First-principles data

Formula  Space group  Case  Method  Remark  Result  expt.
Ta2MnIn  P4/mmm  -  AM05  doubtful: differences from other cells or methods may come from unequal k-meshes, smearings or other settings  shear modulus (VRH average) 73.26 GPa; polycrystalline Young's modulus (Hill) 192.9 GPa; elastic tensor component C44 54.25 GPa  -
monoclinic Ni₄Au₂CuAgPb₈  C2/m  at a pressure of 2 GPa  DFT (r2SCAN)  -  distance from lead to the furthest atom in its first coordination sphere 2.899 Å; change in cell volume -2.373 %  -
rhombohedral Ni₃Te₄  R-3m  at a pressure of 10 GPa  r2SCAN-L  -  near-Fermi-level density of states (DOS, window half-width ≈ 0.2 eV) 0.661 states/eV per atom  -
tetragonal ZnTa₂O₆  P4₂/mnm  -  DFT-PBEsol  -  static dielectric constant κ 37  ZnTa2O6 (Pbcn): static permittivity = 38 (ceramic, 298 K)
orthorhombic Ca₃SnF₂  Cmcm  at a pressure of 0.5 GPa  DFT (r2SCAN)  -  volume 23 Å³/atom  -
tetragonal Sr₂RuZnO₆  I4/m  -  hybrid DFT (HSE06)  -  volume 12 Å³/atom  -
tetragonal Pb₂Sn₂Se₃Te  P4mm  -  PET-OMAD-S (machine-learned potential)  -  volume 29 Å³/atom  -
hexagonal Kr  P6₃/mmc  uniaxially strained by +1% along [1-100]  TASK  -  average electron effective mass 0.54 m₀  unstrained Kr (solid, Fm-3m): electron mass = 0.5 m_e (from Wannier series of methyl iodide impurity, impurity absorption spectra)
orthorhombic ordered MnSe₀.₅Te₀.₅  Pmmn  -  SevenNet-l3i5 (machine-learned potential)  not the ground state  volume 22 Å³/atom  -
tetragonal BaAl₄  I4/mmm  -1.5% equibiaxial strain in (001)  PET-OMAD-S (machine-learned potential)  -  lowest q = 0 optical phonon frequency ν_opt (minus sign if imaginary) 81.25 cm⁻¹  -
tetragonal Dy₂SbO₂  I4/mmm  -  DFT-PBEsol  -  E_f -2.7 eV atom⁻¹  -
orthorhombic Ti₂Pt₃  Cmcm  -  PBEsol+DMFT  -  largest screened d-shell local moment in the paramagnetic phase 0.075 Bohr magnetons; max. d-shell μ_inst 1.561 Bohr magnetons; quasiparticle mass renormalisation 1.104  -
hexagonal LaGe₄C₄  P-6m2  -  PET-OMAD-S (machine-learned potential)  -  E_f 0.7 eV atom⁻¹  -
C4H12Br6O4Ta2  P-1  -4.5% biaxial strain in the (001) plane  HSE06+D3  -  volume 14 Å³/atom  unstrained C4H12Br6O4Ta2 (P-1): volume = 14.38 Å³/atom (100 K, diffraction)
Sc5CuSe6S2  R3m  -  B3PW91  -  calculated E_gap 2.3 eV  -
cubic ReNiSn  P-43m  at a pressure of 5 GPa  DFT-PBEsol  doubtful  reflectance (589 nm) 55.43 %; RI at 589 nm 3.858; extinction coefficient k at 589 nm 3.321; RI at 193 nm 1.351; extinction coefficient k at 193 nm 2.534  -